Simulation summary

DFT (r2SCAN) gives K$_{2}$TeS$_{2}$ in Cmc2$_{1}$, No. 36 a net moment of 0.00 μB/atom. DFT (r2SCAN) gives PtHgCd$_{2}$ intermetallic in P4/mmm, No. 123 an energy of formation of -0.18 eV/atom. DFT (r2SCAN) predicts that LiScSi in P4/nmm has a volume of 17.6 Å³/atom. hybrid DFT (HSE06) predicts that Ba$_{2}$ZnMoO$_{6}$ (barium zinc molybdenum oxide) in Fm-3m, No. 225 has a calculated band gap of 3.74 eV. hybrid DFT (HSE06) gives CaMn$_{2}$Bi$_{2}$ intermetallic in P-3m1, No. 164 a calculated band gap of 0.93 eV. r²SCAN+rVV10 predicts that RhReAs$_{2}$Te$_{2}$ in P-1, No. 2 has a density of 9.52 g/cm³ and a cohesive energy of 4.52 eV/atom. DFT (PBEsol) gives Sc2HgC in R-3m an energy of formation of -0.56 eV/atom. DFT (r2SCAN) predicts that WCoP$_{2}$ (tungsten cobalt phosphide) in P6$_{3}$/mmc, No. 194 has a density of 9.68 g/cm³, an energy above competing phases of -33 meV/atom, a cohesive energy of 5.37 eV/atom and a states at Fermi level of 0.47 per eV per atom. DFT (r2SCAN) gives BaZn intermetallic in Pm-3m, No. 221 a width of the clear window above the lowest plasmon of 0.00 eV, a width of the hyperbolic range of photon energy of 0.00 eV, a chroma C* of 8, a lightness L* of 82, a redness a* of -5 and a yellowness b* of -7. rev-vdW-DF2 gives Rb$_{3}$Cl$_{2}$ (rubidium chloride) in R-3m, No. 166 a calculated band gap of 0.00 eV. DFT (r2SCAN) gives CaLuPd$_{2}$ intermetallic in Fm-3m, No. 225 a resistivity at 300 K of a square wire 8 nm wide in r2SCAN of 14.1 μΩ cm. DFT (PBE) predicts that Fe$_{2}$RuAl intermetallic in F-43m, No. 216 (compare: mixture) has a volume in PBE of 12.73 Å³ per atom, a formation energy in PBE of -0.208 eV per atom and a largest moment on an atom in PBE of 2.58 μB. DFT (r2SCAN) predicts that LiN (lithium nitride) in P4/mbm, No. 127 has a net moment of 0.00 μB/atom. DFT (r2SCAN) gives Hg$_{2}$W$_{2}$TeSe$_{3}$ in P3m1, No. 156 an electronic permittivity of 14.37. DFT (r2SCAN) gives Ba2ZrSnO6 in P4/mmm a calculated least direct gap of 4.27 eV and a calculated band gap with spin-orbit coupling of 3.99 eV. Experimentally, BaZr0.5Sn0.5O3 (alloy, Pm-3m) has a band gap of 4.2 eV (UV-vis diffuse reflectance at room temperature). DFT (r2SCAN) gives tin(IV) fluoride in R3m, No. 160 an energy of formation of -2.57 eV/atom. In the lab, SnF4 (I4/mmm) shows a formation enthalpy of -1188 kJ/mol (298.15 K). DFT (r2SCAN) gives Ta$_{8}$Ni$_{8}$GeSi$_{7}$ in Pm, No. 6 a bulk modulus of 235 GPa. DFT (PBE) predicts that Re$_{2}$Al$_{3}$Ge (rhenium aluminum germanide) in P4mm, No. 99 has a calculated band gap of 0.00 eV. DFT (r2SCAN) predicts that YZn$_{3}$P$_{3}$ (yttrium zinc phosphide) in R3m, No. 160 has a net moment of 0.00 μB/atom. hybrid DFT (HSE06) predicts that Mg$_{2}$GaNbO$_{6}$ (magnesium gallium niobium oxide) in R3, No. 146 has a calculated least direct gap of 5.26 eV. r²SCAN+rVV10, from the optical spectrum predicts that Ti$_{4}$O$_{5}$ (titanium oxide) in I4/m, No. 87 has a plasma energy of the free electrons of 4.68 eV. r²SCAN+rVV10 gives anti-Ruddlesden-Popper Ba4Sb2O in I4/mmm a mean mass of the heavier carrier of 0.37 mₑ. DFT (r2SCAN) gives SrCa$_{2}$ intermetallic in I4/mmm, No. 139 a volume of 47.4 Å³/atom. hybrid DFT (HSE06) predicts that Li2CuGaSb2 in P-4m2 has a net moment of 0.00 μB/atom. r²SCAN+rVV10 gives BiSbBr2F4 in P1 a net moment of 0.00 μB/atom. DFT (r2SCAN) gives Ba$_{3}$Pb$_{5}$S$_{8}$ (barium lead sulfide) in R-3m, No. 166 a net moment of 0.00 μB/atom. hybrid DFT (HSE06) gives InBr3 in R-3c a calculated least direct gap of 2.12 eV. r²SCAN+rVV10 gives Cs$_{2}$SrCdBr$_{6}$ (cesium strontium cadmium bromide) in R-3m, No. 166 a density of 4.22 g/cm³, an energy above competing phases of 34 meV/atom and a cohesive energy of 3.24 eV/atom. DFT (PBEsol) gives RuRhAl2 in Fm-3m a phonon-limited resistivity at 300 K along the best direction of 2.84 μΩ cm, a ratio of the highest to the lowest resistivity by direction of 1.00, a phonon-limited resistivity at 77 K by Ziman's formula of 0.30 μΩ cm, a rise of the phonon-limited resistivity with temperature at 300 K of 0.39 % per K, a Drude lifetime of the electrons at 300 K of 43.5 fs and a plasma energy in PBEsol of 6.29 eV. r²SCAN+rVV10 gives AuNbO2Br4 in No. 131 an energy of formation of -0.92 eV/atom. DFT (r2SCAN) gives CaMgIn in P-62m a share of sunlight that a flat surface absorbs of 36 %, a plasmonic quality −ε1/ε2 at 532 nm of 0.48, a reflectance at 532 nm of 61 %, a transmittance of daylight through a film 10 nm thick of 25 % and a contrast of the reflectance between polarisations at 532 nm of 10 points. DFT (r2SCAN) gives WB2 in Pmmn a density of 11.92 g/cm³, an energy above competing phases of 14 meV/atom and a states at Fermi level of 0.13 per eV per atom. Experimentally, WB2 (hexagonal) has a density of 12.75 g/cm³.